First-principles data

We ran PBE on CdF4Sr (R-3m) and found that its bulk elastic modulus is 79 GPa.
We ran SevenNet-l3i5 (machine-learned potential) on HfMo4N5 (C2/m) and found that its bulk elastic modulus is 228 GPa.
We ran Stillinger-Weber (force field) on Cd5Zn5S2Se8 (Cm) and found that its bulk elastic modulus is 63 GPa.
When AlInN4Sc2 (P2/m) is calculated with LDA, the bulk elastic modulus is 224 GPa.
We ran PBE on GaSc2N3 (P-3m1) and found that its bulk elastic modulus is 202 GPa.
We ran PBE on tetragonal PTO (P4mm) and found that its bulk elastic modulus is 64 GPa. When it is measured, the bulk modulus is 85.7 GPa (tetragonal perovskite, X-ray diffraction).
We ran CHGNet 0.3.0 (machine-learned potential) on zirconium germanate (Pmn2_1) and found that its bulk elastic modulus is 191 GPa. Experiment gives ZrGeO4 (I41/a) a bulk modulus of 238 GPa (high-pressure angle-dispersive powder X-ray diffraction).
When CoFe2Ni (P-6m2) is calculated with SevenNet-0 (machine-learned potential), the bulk elastic modulus is 194 GPa.
We ran LDA on As2Be2Mg (P-3m1) and found that its bulk elastic modulus is 85 GPa.
We ran LDA on AsGaInN (R3m) and found that its bulk elastic modulus is 97 GPa.
We ran LDA on beta-lithium antimonide and found that its bulk elastic modulus is 38 GPa.
We ran PET-OMat-S+D3(BJ) (machine-learned potential) on hexagonal gadolinia (P-3m1) and found that its bulk elastic modulus is 138 GPa. Experimentally, Gd2O3 (Ia-3) has a bulk modulus of 125 GPa (powder, equation of state).
We ran MACE-MPA-0 (machine-learned potential) on BaNbO6SrTi (Pmmm) and found that its bulk elastic modulus is 162 GPa.
When 9R-zinc sulphide is calculated with MACE-MPA-0 (machine-learned potential), the bulk elastic modulus is 69 GPa. In the lab, ZnS (zincblende, F-43m) shows a bulk modulus of 75 GPa.
We ran PET-OMAD-S (machine-learned potential) on hexagonal tantalum disilicide and found that its bulk elastic modulus is 179 GPa. Experiment gives it a bulk modulus of 192.5 GPa (295 K, resonant ultrasound spectroscopy).
We ran PBEsol on CuPt-ordered GaP0.5As0.5 (on the lattice of Al2PAs) and found that its bulk elastic modulus is 72 GPa.
We ran SevenNet-0 (machine-learned potential) on ordered IrGe0.25Si0.75 (R3) and found that its bulk elastic modulus is 224 GPa.
When Co2Fe2Pt (R3m) is calculated with MACE-MPA-0 (machine-learned potential), the bulk elastic modulus is 184 GPa.
When FeNiRu2 (C2/m) is calculated with MACE-MPA-0 (machine-learned potential), the bulk elastic modulus is 215 GPa.
We ran MACE-MPA-0 (machine-learned potential) on MnS3Sn (R3) and found that its bulk elastic modulus is 46 GPa.
When GaN5Sc3Y (R3m) is calculated with PET-MAD-S 1.6 (machine-learned potential), the bulk elastic modulus is 190 GPa.
When ordered AlP0.5As0.5 (P-4m2) is calculated with PET-OMat-S (machine-learned potential), the bulk elastic modulus is 74 GPa.
We ran MACE-MPA-0 (machine-learned potential) on AlGaIn2O6 (R3) and found that its bulk elastic modulus is 180 GPa.
When In2AuSb3 (Imm2) is calculated with PBEsol, the bulk elastic modulus is 47 GPa.